DFT results

When YAuSn (P63mc) is measured, a = 4.636, c = 7.373 Å (diffraction). Calculations on YAuSn (space group P63mc) with PBEsol yield a lattice constant a of 4.641 Å, a c of 7.334 Å, a density of 9.823 g/cc and a mean nearest-neighbour (NN) spacing of 2.842 Å.

In experiments on unstrained PbSe (Fm-3m), the hole mass is 0.34 m_e (weighted average). Calculations on rock-salt lead(II) selenide (+3.6% uniaxial deformation along [001]) with PBEsol (remark: doubtful: the gap is so narrow that the bands may be inverted) yield a hole eff. mass (directional harmonic avg.) of 0.103 m0.

Calculations on TaAl2 (space group I4/mmm) with PBEsol yield a density of 7.950 g/cc, a mean nearest-neighbour (NN) spacing of 2.785 Å, a lattice constant a of 2.785 Å, a c of 12.65 Å and an average Ta-site bond length (12 nearest neighbors) of 2.840 Å.

With HSE06@PBE, we obtain for AlBP2 (space group P3m1) (+1% biaxial strain in the (11-20) plane, other dimensions held) a calculated minimum direct energy gap of 2.022 eV.

With PBEsol, we obtain for CdAg2S2 (space group P-3m1) a bulk modulus of 82 GPa.

Calculations on ScAgO2 (space group P63/mmc) with LDA yield an electron effective mass m* of 0.59 m0.

With PBEsol, we obtain for Mg2ZnO3 (space group I4/mmm) (under biaxial strain of +0.75% in the (001) plane) a (001) out-of-plane strain of -0.586 %.

With PBEsol, we obtain for Al3P2As (space group P3m1) (remark: without LO-TO splitting) a top zone-centre optical mode of 434 1/cm.

In experiments on unstrained CdZnSe2 (alloy, F-43m), the band gap is 2.1 eV (experimental value quoted from Adachi's 2009 compilation). With PBEsol, we obtain for CdZnSe2 (space group P-4m2) (-1% uniaxial deformation along [001]) a calculated band gap of 0.72 eV.

With PBE+D3(BJ), we obtain for MgZnO2 (space group P4/mmm) an electron effective mass m* of 0.23 m0.

Measurements on LiGaO2 (orthorhombic, class 2mm, Pna21) find a transverse speed of sound of 3500 m/s (piezoelectrically stiffened shear mode v4D). Calculations on lithium gallium oxide (LiGaO2) (space group I41/amd) with PBEsol yield an elastic modulus C33 of 163.2 GPa, an elastic modulus C44 of 118.9 GPa, a Hill-averaged Poisson ratio of 0.225, a longitudinal sound speed in the polycrystalline material of 7.082 km/s, a polycrystalline shear wave velocity of 4.219 km/s and a θ_D from elastic constants of 676.1 K.

Calculations on Ti4CN3 (space group P4/mmm) with r²SCAN yield a bulk modulus of 288 GPa.

Calculations on NaLi3Cl4 (space group Pm-3m) with PBE0@PBE yield a calculated band gap of 8.04 eV.

With PBEsol, we obtain for VNb (space group Pm-3m) (constrained to the VMn lattice) (remark: doubtful) a mean Fermi velocity ⟨v_F⟩ of 5.764 10⁵ m/s.

Calculations on IrAl3 (space group P63/mmc) (-4.5% biaxial strain parallel to (0001), zero out-of-plane strain) with r²SCAN yield a mean nearest-neighbour (NN) spacing of 2.454 Å, a smallest first-neighbour distance of aluminum of 2.354 Å and a distance from Al to its farthest first-shell neighbor of 2.699 Å.

Experimentally, unstrained C (diamond, Fd-3m) has a thermal conductivity of 2100 W/(m K) (typical value), a thermal conductivity of 2000 W/(m K) and a thermal conductivity of 2000 W/(m K) (type I). Calculations on diamond (carbon) (-0.8% uniaxial deformation along [001]) with PET-OMat-S (machine-learned potential) yield an orientation-averaged phonon thermal conductivity at 300 K of 2272 W m⁻¹ K⁻¹, a κ_ph(300 K) perpendicular to the c axis of 2274 W m⁻¹ K⁻¹, a lattice thermal conductivity parallel to c (300 K) of 2269 W m⁻¹ K⁻¹ and a κ_l,avg (300 K, no isotope scattering) of 3213 W m⁻¹ K⁻¹.